Calculated properties

C₆H₈N₂ (P2₁/c) (at 3 GPa) was studied in G0W0+BSE, where its electron–hole binding energy of the lowest direct excitonic state equals 2.061 eV and its BSE refractive index at 589 nm equals 1.822.

Measurements on unstrained SiO2 (phase not stated) find a refractive index of 1.55 (mean index). Measurements on unstrained SiO2 (α-quartz, P3121) find an exciton binding energy of 0.6 eV (single crystal, approximate, absorption edge minus first exciton peak). SiO2 (P212121) (+1% biaxial strain in the (010) plane) was studied in HSE06+BSE, where its electron–hole binding energy of the lowest direct excitonic state equals 1.294 eV and its BSE refractive index at 589 nm equals 1.549.

F7 Ga1 Rb1 Sc1 (Amm2) (-2.4% uniaxial strain along [001]) was studied in HSE06+BSE, where its electron–hole binding energy of the lowest direct excitonic state equals 1.550 eV, its optical gap (lowest bright exciton) equals 6.128 eV and its BSE refractive index at 589 nm equals 1.597.

copper(I) tetracyanoborate (P4̄3m) was studied in HSE06+BSE, where its electron–hole binding energy of the lowest direct excitonic state equals 1.621 eV, its optical gap (lowest bright exciton) equals 3.367 eV and its BSE refractive index at 589 nm equals 1.925.

Within HSE06+BSE, C2 N4 Si1 (Pn3̄m) is found to have an electron–hole binding energy of the lowest direct excitonic state of 2.096 eV, an optical gap (lowest bright exciton) of 4.165 eV and a BSE refractive index at 589 nm of 1.823.

F6 Sr1 Te1 (C2/m) was studied in HSE06+BSE, where its electron–hole binding energy of the lowest direct excitonic state equals 2.017 eV, its optical gap (lowest bright exciton) equals 3.653 eV and its BSE refractive index at 589 nm equals 1.664.

Within HSE06+BSE, F5 Ga1 Zn1 (Immm) is found to have an electron–hole binding energy of the lowest direct excitonic state of 1.343 eV and a BSE refractive index at 589 nm of 1.530.

Experimentally, TiO2 (I41/amd) has an exciton binding of 0.18 eV (for the direct exciton, relative to the direct gap, at 20 K, by photoemission and ellipsometry, on an n-doped single crystal). Experimentally, unstrained TiO2 (anatase, I41/amd) has a refractive index of 2.55 (visible). Within HSE06+BSE, anatase TiO2 (I41/amd) (-1% uniaxial strain along [100]) is found to have an electron–hole binding energy of the lowest direct excitonic state of 0.367 eV, an optical gap (lowest bright exciton) of 3.697 eV, a photon energy at which the absorption coefficient reaches 10 μm⁻¹ of 3.553 eV, a reflectivity at 589 nm of 19.13 % and an index of refraction at 589 nm of 2.555.

Within HSE06+BSE, calcium scandate (Fd3̄m) is found to have an electron–hole binding energy of the lowest direct excitonic state of 0.691 eV, an optical gap (lowest bright exciton) of 5.166 eV and a BSE refractive index at 589 nm of 2.033.

Within G0W0+BSE, C4H6Cl10Ge4 (P-1) is found to have an electron–hole binding energy of the lowest direct excitonic state of 1.566 eV, an optical gap (lowest bright exciton) of 5.036 eV and a BSE refractive index at 589 nm of 1.730.

Within HSE06+BSE, C₅H₈F₄N₂O (C2/c) is found to have an electron–hole binding energy of the lowest direct excitonic state of 3.219 eV and a BSE refractive index at 589 nm of 1.614.

Within HSE06+BSE, AgAlSe2O8 (C2/m) is found to have an electron–hole binding energy of the lowest direct excitonic state of 1.180 eV and a BSE refractive index at 589 nm of 1.797.